Simulation summary

The neutral point defect Vac_{S} (site 9 of 9) in triclinic Sn8Ge2S9Se in P1, No. 1 (40 atoms/cell) was studied in PBEsol, where its average displacement of first-nearest-neighbor atoms away from the defect site equals -0.052 Å and its maximum host-atom displacement equals 0.470 Å.
Within HSE06+D3, the point defect Mg_{Hf} in monoclinic HfS3 in P2_1/m, No. 11 (Mg doping level: 12.5%) is found to have an a-axis lattice constant of 5.089 Å, a lattice parameter b of 3.604 Å and a lattice constant c of 9.193 Å.
Within HSE06, the point defect Cl_{S} (site 1 of 4) in monoclinic YInGeS4 in P2_1, No. 4 (1 in every 16 substituted) is found to have an a-axis lattice constant of 6.587 Å, a lattice parameter b of 6.736 Å, a lattice constant c of 8.759 Å, a mean nearest-neighbor distance d_NN of the dopant site of 2.720 Å and a relative change in volume per atom of 1.922 %.
Within HSE06, triclinic KMgSbBr5Cl in P1, No. 1 is found to have a density of 3.290 g/cm3, an avg. NN distance r_NN of 2.702 Å, an a-axis lattice constant of 7.018 Å, a lattice parameter b of 7.041 Å, a lattice constant c of 7.275 Å and an average distance d_avg from Cl to the 2 nearest atoms of 2.601 Å.
The (110) surface of ZnAl in P4/mmm (6.0 Å film) was studied in PBEsol, where its surface formation energy equals 1.09 J/m^2.
rhombohedral Ba2CdTeO6 in R-3, No. 148 was studied in PBEsol, where its calculated width of the largest electronic gap close to E_F equals 1.350 eV and its calculated energy separation between the highest filled and lowest empty states equals 1.350 eV. In experiments on Ba2CdTeO6 (I4/m), the band gap is 3.3 eV (powder, diffuse reflectance).
The neutral point defect Vac_{Sc} (site 1 of 2) in monoclinic Y2Sc3GaN6 in C2/m, No. 12 (36 atoms/cell) was studied in r2SCAN (remark: doubtful: the moment doesn't fit the electron count, so bands are partly filled on this k-mesh), where its total spin moment m_s of the cell equals 1.886 μ_B and its largest single-site spin moment (m_max) equals 0.182 μ_B.
The point defect Ag_{Al} in Nb2AlC MAX phase (Ag doping level: 12.5%) was studied in r2SCAN, where its a-axis lattice constant equals 3.111 Å, its lattice constant c equals 14.02 Å, its average distance from the impurity site to the 12 nearest atoms equals 3.014 Å and its relative change in volume per atom equals 0.970 %.